BiGaO3 [Cm] / revPBE0 / mean atomic volume 13.5 Å³ per atom
ZnMoN2 [P63mc], +3% biaxial strain in the (10-10) plane / DFT-PBEsol / mean atomic volume 10.8 Å³ per atom
NaSrInF6 [P312] / PET-MAD-S 1.6 (machine-learned potential) / mean atomic volume 15.9 Å³ per atom
In2Ga2PSb3 [P3m1] / Hartree-Fock / mean atomic volume 30.9 Å³ per atom
IrWO4 [I4_1md] / MACE-MPA-0 (machine-learned potential) / mean atomic volume 11.7 Å³ per atom
pyrite-type PtSb2 [Pa-3] / WC / mean atomic volume 23.1 Å³ per atom [expt.: volume 22.28 Å³/atom (diffraction)]
hexagonal close-packed calcium / DFT (LDA) / mean atomic volume 38.2 Å³ per atom [expt.: Ca (Fm-3m): volume 43.34 Å³/atom (diffraction)]
CoV [Pm-3m] / DFT-PBEsol / mean atomic volume 11.7 Å³ per atom
Sr4SSe3 [R-3m] / PET-MAD-S 1.6 (machine-learned potential) / mean atomic volume 30.0 Å³ per atom
ZrV5Sn2 [P-4m2] / PET-OMat-S (machine-learned potential) / mean atomic volume 16.5 Å³ per atom
Sr2Mg2Zn2Si3Ge [C2] / DFT-PBEsol / mean atomic volume 20.4 Å³ per atom
BaMgZrSe4 [P4/nbm], under biaxial strain of +2.4% in the (001) plane / r2SCAN+SOC / mean atomic volume 33.9 Å³ per atom
Zn2GaPN4 [I-4] / DFT-HSE06 / mean atomic volume 10.6 Å³ per atom
L12 PtCo3 / DFT-HSE06 / mean atomic volume 12.9 Å³ per atom
Sr2GaO4 [I4/mmm] / AM05 / mean atomic volume 13.6 Å³ per atom
Ge3Si [P3m1], under biaxial strain of -1% in the (0001) plane / GFN1-xTB (tight binding) / mean atomic volume 23.4 Å³ per atom
Ca2CoNiN2 [Pmmm] / DFT (LDA) / mean atomic volume 13.8 Å³ per atom
Au3Ag [Cmmm] / optB88-vdW / mean atomic volume 17.9 Å³ per atom
SnGe3 [R3m], under biaxial strain of -0.5% in the (0001) plane / SevenNet-l3i5 (machine-learned potential) / mean atomic volume 26.2 Å³ per atom
aluminium selenide (Al2Se3) [Cc] / PBEsol+D3(BJ) / mean atomic volume 23.3 Å³ per atom [expt.: volume 24.63 Å³/atom (diffraction)]
Mn2RuC6N6 [P-31m] / N12 (remark: not the ground state) / mean atomic volume 13.7 Å³ per atom
InGa3Sb4 [Pmm2] / DFT-HSE06 / mean atomic volume 30.4 Å³ per atom
CsKCd2SPo2 [Cm] / DFT (LDA) / mean atomic volume 34.6 Å³ per atom
MnFe2Ga [Fm-3m] / DFT-r2SCAN (remark: not the ground state; doubtful) / mean atomic volume 12.4 Å³ per atom
SiC2As4 [Pn-3m] / PET-MAD-S 1.6 (machine-learned potential) / mean atomic volume 58.0 Å³ per atom
titania(B) [C2/m] / rigid-ion Morse (force field) (remark: doubtful: it relaxed to a cell whose proportions differ from the given one's by over 8%) / mean atomic volume 12.3 Å³ per atom [expt.: TiO2 (P42/mnm): volume 10.39 Å³/atom (diffraction)]
rhombohedral ZnIn2S4 [R3m], +0.5% biaxial strain in the (0001) plane / optB88-vdW+U / mean atomic volume 23.4 Å³ per atom [expt.: unstrained ZnIn2S4 (R3m): volume 22.65 Å³/atom (diffraction)]
ZrNbWN3 [P-3m1] / SevenNet-l3i5 (machine-learned potential) / mean atomic volume 11.0 Å³ per atom
platinum monoboride (PtB) [I4_1/amd] / DFT-PBEsol / mean atomic volume 10.7 Å³ per atom [expt.: PtB (P63/mmc): volume 9.91 Å³/atom (diffraction)]
WSi3C4 [Amm2], -3% biaxial strain in the (001) plane / DFT-r2SCAN / mean atomic volume 10.7 Å³ per atom
In2AlN3 [P3m1] / N12 / mean atomic volume 13.6 Å³ per atom
Sn3GeS2Se6 [P3m1], under biaxial strain of +0.8% in the (0001) plane / rVV10 / mean atomic volume 25.5 Å³ per atom